First-principles data

InAl2As2Sb (I-4m2) was studied in DFT-r2SCAN, where its V/N equals 26.8 Å³ per atom.
intermetallic TaIr2 (I4_1/amd) was studied in DFT-r2SCAN, where its V/N equals 15.2 Å³ per atom.
Within DFT-r2SCAN, SrCeI4 (C2/c) (remark: doubtful) is found to have a V/N of 40.4 Å³ per atom. Measurements on it find a volume of 38.24 Å³/atom (diffraction).
Within DFT-PBEsol, La4Bi2AsN2 (C2/m) is found to have a V/N of 30.0 Å³ per atom.
Within EAM (force field), intermetallic WMo10 (C2/m) is found to have a V/N of 15.7 Å³ per atom.
Within DFT-HSE06, SnGe3RuP4 (P1) is found to have a V/N of 18.9 Å³ per atom.
Within DFT-PBEsol, the vanadium germanide V5Ge (Cmmm) is found to have a V/N of 13.0 Å³ per atom.
intermetallic TiV3 (Cmcm) was studied in DFT-PBEsol, where its V/N equals 13.8 Å³ per atom.
intermetallic Mg3Gd (Fm-3m) was studied in DFT-PBEsol (remark: not the ground state), where its V/N equals 24.1 Å³ per atom. Measurements on it find a volume of 24.41 Å³/atom (diffraction).
Pd8Si2S (C2/m) was studied in MACE-MPA-0 (machine-learned potential) (remark: doubtful: it relaxed to a cell whose proportions differ from the given one's by over 8%), where its V/N equals 14.9 Å³ per atom.
Within PET-OMAD-S (machine-learned potential), CdAl4As2P2S (Pm) is found to have a V/N of 22.1 Å³ per atom.
Within PET-MAD-S 1.6 (machine-learned potential), Ca2PF (Pmmn) is found to have a V/N of 21.4 Å³ per atom.
CuAgIn2Sb2S8 (Imm2) was studied in DFT-PBEsol, where its V/N equals 21.7 Å³ per atom.
intermetallic Cr5Ir (P4/mmm) was studied in SevenNet-l3i5 (machine-learned potential), where its V/N equals 12.3 Å³ per atom.
Within HSE12s, YbPd2Pt (P4/mmm) is found to have a V/N of 17.4 Å³ per atom.
intermetallic Sc4Ir2Zn (C2/m) was studied in PET-OMat-S (machine-learned potential), where its V/N equals 19.3 Å³ per atom.
ordered Fe2Co3Al0.5Ga0.5 (C2/m) was studied in MACE-MPA-0 (machine-learned potential), where its V/N equals 11.7 Å³ per atom.
intermetallic Ti2CuAu3 (P4mm) was studied in DFT-PBEsol, where its V/N equals 15.6 Å³ per atom.
ordered Ga0.2In0.6Al0.2N (Imm2) was studied in DFT-HSE06, where its V/N equals 13.5 Å³ per atom.
Nb2Mo8CuPtAl4 (Cm) was studied in DFT-PBEsol, where its V/N equals 15.1 Å³ per atom.
Within r2SCAN+rVV10, LuB12 (Fm-3m) is found to have a V/N of 7.9 Å³ per atom.
Within DFT-PBEsol, intermetallic Cr2Ru4BeSn (P4/mmm) is found to have a V/N of 13.1 Å³ per atom.
SiO2 (P2_1/c) was studied in r2SCAN+D3(BJ)-ATM, where its V/N equals 13.6 Å³ per atom. As measured, SiO2 (P3221) has a volume of 12.55 Å³/atom (diffraction).
Within MACE-MPA-0+D3(BJ) (machine-learned potential), the calcium magnesium oxide Ca3MgO12 (C2) is found to have a V/N of 11.6 Å³ per atom.
Within r2SCAN+D3(BJ), intermetallic NbTa7Mo (Imm2) is found to have a V/N of 17.5 Å³ per atom.
intermetallic Mg3TiCo3Rh (I2_12_12_1) was studied in MACE-MPA-0 (machine-learned potential), where its V/N equals 14.0 Å³ per atom.
LiLuRhSb (Imm2) was studied in DFT-r2SCAN, where its V/N equals 17.4 Å³ per atom.
Within MACE-MPA-0 (machine-learned potential), intermetallic YNi2Ga (R-3m) is found to have a V/N of 17.1 Å³ per atom.
TaHf2S4TeSe (Cm) was studied in rVV10, where its V/N equals 23.7 Å³ per atom.
ZrPd5In4 (P4/mmm) was studied in DFT-PBEsol, where its V/N equals 17.5 Å³ per atom.
Within WC, the barium strontium gold oxide Ba2SrAu3O6 (C2/m) is found to have a V/N of 21.3 Å³ per atom.
Ga3Al2N2Sb2P (Cm) was studied in DFT-r2SCAN, where its V/N equals 18.6 Å³ per atom.